Simulation summary

According to r2SCAN+rVV10, monoclinic Ni8AgAu (space group #10) has a formation energy of 0.2 eV per atom.
According to vdW-DF, Mg2MnHf3Ir6 (space group Immm) (remark: doubtful: it includes the strain energy of another functional's geometry) has a formation energy of -0.8 eV per atom.
In the lab, MnCo2Al (alloy, Pm-3m) shows a formation enthalpy of -110.4 kJ/mol (298 K, high-temperature direct synthesis calorimetry). At the LDA level, full-Heusler MnCo2Al shows a formation energy of -0.3 eV per atom.
According to HSE, Li4CuSi (space group P4/mmm) has a formation energy of 0.2 eV per atom.
At the OFR2 level, rhombohedral BaNi3 (space group #166) shows a formation energy of 0.0 eV per atom.
According to GGA-PBEsol, hexagonal Zr6MnIn2 (space group #189) has a formation energy of -0.2 eV per atom.
According to N12, tetragonal Cs2CaCdP2 (space group #115) has a formation energy of -0.5 eV per atom.
At the GAM level, orthorhombic Zr2ScPt3Pd3In3 (space group #44) shows a formation energy of -0.8 eV per atom.
According to WC, monoclinic CsRbK2I4 (space group #10) has a formation energy of -1.9 eV per atom.
At the HSE level, trigonal Ba3Zr2PbO9 (space group #164) shows a formation energy of -2.8 eV per atom.
At the r²SCAN level, CoGeSi (space group F-43m) shows a formation energy of -0.2 eV per atom.
At the SevenNet-l3i5 (machine-learned potential) level, cubic MgHfF6 (space group #225) shows a formation energy of -3.8 eV per atom.
At the GGA-PBEsol level, monoclinic CaSiGeO5 (space group #15) shows a formation energy of -2.6 eV per atom.
At the GGA-PBEsol level, half-Heusler MgPtSb (space group F-43m) shows a formation energy of -0.7 eV per atom.
At the PET-OMAD-S (machine-learned potential) level, ZrHfAg (space group P4/nmm) shows a formation energy of 0.0 eV per atom.
According to r²SCAN, Ba3SrMg2As4 (space group Cm) has a formation energy of -1.3 eV per atom.
According to WC, cubic CaZnGe (space group #216) has a formation energy of -0.4 eV per atom.
According to MACE-MPA-0 (machine-learned potential), MgSc2In (space group Pmmm) has a formation energy of -0.3 eV per atom.
At the optB88-vdW level, orthorhombic FeBi2 (space group #58) (remark: doubtful: it includes the strain energy of another functional's geometry) shows a formation energy of 0.4 eV per atom.
According to HSE, hexagonal LiSnN (space group #186) (remark: doubtful: it includes the strain energy of another functional's geometry) has a formation energy of -0.2 eV per atom.
At the GGA-PBEsol level, Sr2ScSbO6 (space group Fm-3m) shows a formation energy of -2.8 eV per atom.
At the HSE level, YPdAg4 (space group F-43m) shows a formation energy of -0.3 eV per atom.
At the r²SCAN level, tetragonal CoCu8 (space group #139) shows a formation energy of 0.1 eV per atom.
According to HSE, Ti5Fe (space group P4/mmm) has a formation energy of 0.1 eV per atom.